monoclinic ordered Hf0.5Ti0.5O2 [Pc, monoclinic], (010) facet, 9.8 Å thick film by DFT (LDA) -> mean distance to the nearest neighbour 1.883 Å, distance between the film's outermost nuclei 9.499 Å, shortest distance between two atoms 1.766 Å
NiZnInSb [P3m1] by DFT (PBE) -> bulk modulus 71 GPa
monoclinic Cr2VSe2Te4 [C2/m, monoclinic] by rVV10 -> magnetic moment 0.65 μB per atom
CsSrCl3 [Cmcm] by PBE+D3 -> electron effective mass 0.43 electron masses
rhombohedral ordered In0.5GaAl0.5O3 [R3, rhombohedral] by DFT (PBEsol) -> formation energy -2.15 eV per atom
monoclinic Pb6S3Se2Te [C2/m, monoclinic], (100) facet, 12.8 Å thick film by DFT (PBEsol) -> ionization energy 4.53 eV
rhombohedral AlAg [R-3m, rhombohedral], (11-20) facet, 10.4 Å thick film by DFT (LDA) -> density of states within about 0.2 eV of the Fermi level 0.389 states/eV per atom
RhO2 [P42/mnm], (100) surface, 11.2 Å film by DFT (PBEsol) -> work function 6.38 eV
RbFeS2 [C2/c] by DFT (r2SCAN) -> density of states within about 0.2 eV of the Fermi level 0.387 states/eV per atom, spin polarisation near the Fermi level 94.95 %, largest spin moment on one atom 2.497 μB; vs lab value: ordered moment = 1.83 μB (for Fe)
trigonal ZrHf5N6 [P31m, trigonal], neutral nitrogen vacancy, 36-atom cell, μi = μi(pure element) by PET-OMat-S (machine-learned potential) -> formation energy 3.45 eV
monoclinic SnSSe [Cm, monoclinic], two-dimensional (2D) nanosheet, 1 monolayer by r²SCAN+rVV10 -> hole mass (harmonic mean over directions) 0.398 m_e
Pd2ThSi2, (100) surface slab, ~10 Å thick, outermost Pd replaced by Mn by DFT (LDA) -> density of states within about 0.2 eV of the Fermi level 0.803 states/eV per atom, spin polarisation near the Fermi level -23.13 %, largest spin moment on one atom 2.535 μB
w-boron arsenide, neutral hydrogen interstitial defect, periodic cell with 36 atoms by DFT (PBEsol) (remark: doubtful) -> net spin moment of the cell 0.195 μB, largest spin moment on one atom 0.044 μB
orthorhombic AuCoSi2 [Pmn21, orthorhombic], (100) facet, 7.0 Å thick film by DFT (PBEsol) -> work function 4.82 eV
orthorhombic MoW2Si6 [C222, orthorhombic], neutral molybdenum vacancy, periodic cell with 36 atoms by DFT (PBEsol) -> mean outward shift of the defect site's first shell of neighbours -0.074 Å, largest shift of a host atom 0.118 Å
cubic Ni16Ta6Si7 [Fm-3m, cubic], substitutional bismuth on the silicon site (site 1 of 2), on 1 of 7 sublattice sites by DFT (PBEsol) -> density of states within about 0.4 eV of the Fermi level 0.720 states/eV per atom